Calculated properties

Calculations on a cotunnite-type barium chloride(001) slab (14.0 Å slab) with DFT (PBEsol) yield an ionisation energy of 6.6 eV.
With PBE0@PBE, we obtain for a trirutile magnesium antimonate(100) slab (4.7 Å slab) a calculated bandgap energy of 4.2 eV. Experiment gives bulk MgSb2O6 (P42/mnm) an optical gap of 4.3 eV (powder, optical).
Calculations on a free-standing 2D crystal of ZrPbS₂F₂ (#99) (1L) with DFT (r2SCAN) (remark: doubtful) yield an electron affinity χ of 4.8 eV.
Calculations on a neutral Mo self-interstitial in NbMoTe₄ (niobium molybdenum telluride) (#187) (24-atom supercell, referenced to the pure elements) with vdW-DF-cx (remark: doubtful: it includes the strain energy of another functional's geometry) yield a formation energy of 1.3 eV.
Calculations on the Ta-W-Mo compound Ta₂WMo₂ (#69) with EAM (force field) yield an atomic volume of 17 Å³/atom.
Calculations on the (001) surface plane of Ag-Al compound AgAl₃ (#12) (14.4 Å slab) with DFT (PBEsol) yield an average nearest-neighbor distance of 2.742 Å, a slab thickness d between the centres of the outermost atoms of 13.19 Å and a minimum interatomic distance of 2.663 Å.
With DFT (r2SCAN), we obtain for AgInI₄ (silver indium iodide) (#10) an effective mass of electrons of 0.74 mₑ.
Calculations on LuYGe₂O₇ (#5) with DFT (PBEsol) (remark: doubtful) yield a hole effective mass mh* harmonically averaged over directions of 2.249 mₑ.
With hybrid DFT (HSE06), we obtain for Bi₂S₂BrCl (#31) (remark: doubtful: it includes the strain energy of another functional's geometry) a ΔE_mix vs. Pnma BiSBr and Pnma BiSCl of 2.042 meV per atom.
With DFT (PBEsol), we obtain for the (010) surface plane of In₃AlGaAs₅ (indium aluminum gallium arsenide) (#8) (4.2 Å slab) an average nearest-neighbor distance of 2.466 Å, a slab thickness d between the centres of the outermost atoms of 2.991 Å and a minimum interatomic distance of 2.395 Å.
Calculations on the Mn-Fe-Al compound MnFe₂Al (#71) (+0.75% biaxial epitaxial strain on (100), i.e. {110} referred to the cubic parent cell) with DFT (LDA) yield a maximum spin magnetic moment on a single atom of 2.057 μ_B.
Calculations on AlRhTa₂O₈ (aluminum rhodium tantalum oxide) (#44) with DFT (PBEsol) (remark: doubtful) yield a ⟨ε∞⟩ of 6.496 and a mean long-wavelength refractive index of 2.549.
With SevenNet-0 (machine-learned potential), we obtain for a neutral Ba monovacancy in barium zirconate (BaZrO₃) (#123) ((001) biaxial strain ε = +1.5%, 30-atom cell, relative to the pure elements) a formation energy of 8.0 eV.
With DFT (PBE), we obtain for BaSr₂Ti₃O₉ (barium strontium titanium oxide) (#164) (remark: doubtful) a hole effective mass mh* harmonically averaged over directions of 1.188 mₑ.
With DFT (r2SCAN), we obtain for the (110) surface of HfZrC2 (P4/mmm) (9.4 Å film) an average nearest-neighbor distance of 2.281 Å, a slab thickness d between the centres of the outermost atoms of 7.008 Å and a minimum interatomic distance of 2.215 Å.
Calculations on Si substituting for Al (next to 6 Ni) in PtNi2CuAl6 (P3m1) (1 in 18) with r2SCAN+rVV10 yield a N(E) within ~0.4 eV of EF of 0.196 states/eV per atom.
With DFT (r2SCAN), we obtain for a Ga₂AsSb(112̄0) slab (#156) (10.6 Å slab) an electron affinity χ of 3.9 eV.
Calculations on a neutral As vacancy in Al4P3As (Cm) (32-atom cell) with mBJ yield a net spin magnetisation per cell of 1 μ_B and a maximum spin magnetic moment on a single atom of 0.045 μ_B.
With PBE+D4, we obtain for Zn₂STe (#115) an atomic volume of 24 Å³/atom.
With DFT (PBEsol), we obtain for the (010) surface of Ni2GeSi (P21/m) (6.7 Å film) an average nearest-neighbor distance of 2.263 Å, a slab thickness d between the centres of the outermost atoms of 5.208 Å and a minimum interatomic distance of 2.230 Å.
With DFT (PBE), we obtain for ScGa₂AlN₄ (scandium gallium aluminum nitride) (#8) a calculated density of 5.611 g/cc, an average nearest-neighbor distance of 2.080 Å, a unit-cell parameter a of 10.06 Å, a lattice parameter b of 3.047 Å, a c-axis length of 5.244 Å and an interaxial angle β in the conventional cell of 100.0 deg.
With DFT (PBEsol), we obtain for Fe2CoNi3B6 (Amm2) a unit-cell parameter a of 2.997 Å, a lattice parameter b of 8.541 Å and a c-axis length of 7.263 Å.
With DFT (PBEsol), we obtain for an Al-on-Si substitution (site 2 of 3) in a sheet of Si₃H (1 of 24 replaced) a unit-cell parameter a of 3.842 Å, a thickness excluding van der Waals radii of 10.19 Å, an avg. dopant–NN distance (4 neighbors) of 2.438 Å and a relative change in area per atom of 0.028 %.
Calculations on a Nb-on-Hf substitution in t-hafnium oxide (1 of 8 replaced) with DFT (r2SCAN) yield a unit-cell parameter a of 3.562 Å, a c-axis length of 5.151 Å, an avg. dopant–NN distance (4 neighbors) of 2.007 Å and a volumetric strain based on volume per atom of -0.371 %.
With MACE-MPA-0 (machine-learned potential), we obtain for the (100) surface plane of Ru-Ir-Co compound RuIrCo (#44) (5.4 Å slab) a surface energy per unit area of 2.6 J m⁻².
With MACE-MPA-0 (machine-learned potential), we obtain for NaLiSbNbO₆ (#146) (remark: doubtful: the cell and its end members may not have kept one structure) a ΔE_mix vs. R3 Li₂SbNbO₆ and R3 Na₂SbNbO₆ of 16.86 meV per atom.
Calculations on the (112̄0) surface plane of HgZnSe₂ (mercury zinc selenide) (#156) (8.5 Å slab) with PBE+D3(BJ) yield a calculated smallest direct gap of 1.194 eV.
Calculations on the (010) surface plane of Y₂Re₂AlSb (yttrium rhenium aluminum antimonide) (#38) (8.4 Å slab) with DFT (PBE) yield a workfunction of 4.1 eV.
With HSE06@PBE, we obtain for the (010) surface of HfSiO4 (Cmmm) (6.5 Å film) a calculated bandgap energy of 4.0 eV. In the lab, bulk HfSiO4 (amorphous) shows a band gap of 6.0 eV.
Calculations on YNi2Rh3 (Cmmm) with DFT (LDA) yield a N(E) within ~0.4 eV of EF of 1.324 states/eV per atom.
With PET-OMAD-S (machine-learned potential), we obtain for a Nb₄CN₂(100) slab (#139) (11.1 Å slab) a surface energy per unit area of 1.6 J m⁻².
Calculations on a Bi-on-Ti substitution (site 2 of 2) in HfTi₃O₈ (hafnium titanium oxide) (#71) (1 of 9 replaced) with DFT (r2SCAN) (remark: doubtful: it includes the strain energy of another functional's geometry) yield an energy of substitution of 7.7 eV.